Simulation summary

## lithium tungsten oxide (LiWO₃) (space group P2₁/c, No. 14)
r2SCAN+rVV10 results
calculated band gap: 1.07 eV

## scandium nickel phosphide (Sc₂Ni₁₂P₇) (space group P6̄, No. 174), (101̄0) facet
RPBE results
adsorption energy of C by RPBE: 2.78 eV
adsorption energy of O by RPBE: -1.22 eV
adsorption energy of C less that of O by RPBE: 4.00 eV

## intermetallic Pd₄InGa₃ (space group R3, No. 146)
r²SCAN results
volume: 15.6 Å³ per atom

## lead oxide (PbO) (space group P4/n, No. 85)
HSE06+D3 results
calculated least direct gap: 2.43 eV
calculated band gap with spin-orbit coupling: 2.00 eV
density: 9.08 g/cm³
energy above competing phases: 28 meV/atom
lab value: PbO (P4/nmm): smallest direct gap 2.84 eV (300 K, optical absorption); PbO (litharge, tetragonal, P4/nmm): density 9.334 g/cm³ (X-ray); PbO (phase not stated): band gap 1.9 eV (298 K)

## hafnium rhenium nitride (HfRe₂N₆) (space group Pbcn, No. 60)
HSE06 results
calculated band gap: 1.96 eV

## intermetallic ZrCuSn(0001) surface (space group P6₃/mmc, No. 194)
r²SCAN results
surface energy: 1.52 J/m²

## Cu8Ir4Te7I8 (space group P3m1), (0001) surface, slab: large
r²SCAN results
adsorption energy of H by r2SCAN: -0.10 eV
adsorption energy of S by r2SCAN: -0.73 eV
adsorption energy of H less that of S by r2SCAN: 0.63 eV

## Ge2 Ir4 O3 (space group P1̄, No. 2), spin-restricted
r²SCAN results
volume: 14.4 Å³ per atom

## wurtzite-derived ZnSiN₂
r2SCAN+rVV10 results
volume: 10.2 Å³ per atom

## nickel palladium boride (Ni₉Pd₂B₁₀) (space group C2/m, No. 12)
r²SCAN results
density: 7.92 g/cm³
energy above competing phases: 33 meV/atom
cohesive energy: 5.55 eV/atom
states at Fermi level: 0.25 per eV per atom

## orthorhombic CaTiO₃ (space group Pnma, No. 62)
PBEsol results
shear modulus: 108 GPa
Young's modulus: 272 GPa
lab value: shear modulus 105.5 GPa (polycrystal, pulse-echo ultrasonics)

## intermetallic PdPt₄Au (space group C2/m, No. 12)
PBEsol results
net moment: 0.00 μB per atom

## titanium vanadium oxide (Ti₉V₁₅O₅₆) (space group R3, No. 146)
r2SCAN+U results
density: 2.74 g/cm³
energy above competing phases: 26 meV/atom

## tantalum tungsten carbide (TaWC) (space group P4/nmm, No. 129), (001) facet, slab: large
RPBE results
adsorption energy of H by RPBE: -0.09 eV

## CoZn3 (space group P63/mmc), (21-30) surface
r2SCAN+rVV10 results
surface energy: 1.50 J/m²

## hafnium titanium nitride (HfTi₄N₄) (space group I4/m, No. 87)
r²SCAN results
bulk modulus: 246 GPa

## indium selenide (In₂Se) (space group P3̄m1, No. 164)
r2SCAN+rVV10 results
elongation of the equilibrium shape: 1.07
flatness of the equilibrium shape: 1
mean surface energy of the equilibrium shape: 0.38 J/m²
formation energy of a 5 nm particle: -0.308 eV per atom
sphericity of the equilibrium shape: 0.96
share of the equilibrium shape on {0001}: 1 %

## intermetallic CsPt₃Ga₄ (space group P4/mmm, No. 123)
r²SCAN results
bulk modulus: 36 GPa

## Ba2 H2 Nb7 O8 (space group I4/mmm, No. 139)
r²SCAN results
volume: 14.3 Å³ per atom

## FeTi15O32 (space group I-4m2)
r2SCAN+U results
density: 3.89 g/cm³
energy above competing phases: 23 meV/atom

## Co5 Cr2 Ge5 Ti1 W2 (space group Imm2, No. 44)
r²SCAN results
largest atomic moment: 2.52 μB
magnetisation: 0.00 T
size of the spin polarisation at Fermi level: 0.00 %
lead of parallel spins over the best other order: -7 meV per magnetic atom

## C15 HfCo₂(311) surface (space group Fd3̄m, No. 227)
r²SCAN results
work function: 4.24 eV

## Ge17Se2 (space group P-4m2)
r2SCAN+rVV10 results
elongation of the equilibrium shape: 1
flatness of the equilibrium shape: 6.76
share of the equilibrium shape on its main form of face: 79 %
mean surface energy of the equilibrium shape: 0.36 J/m²
formation energy of a 5 nm particle: 0.096 eV per atom

## In1 O14 P2 Sb3 (space group P1, No. 1)
r2SCAN+rVV10 results
bulk modulus: 123 GPa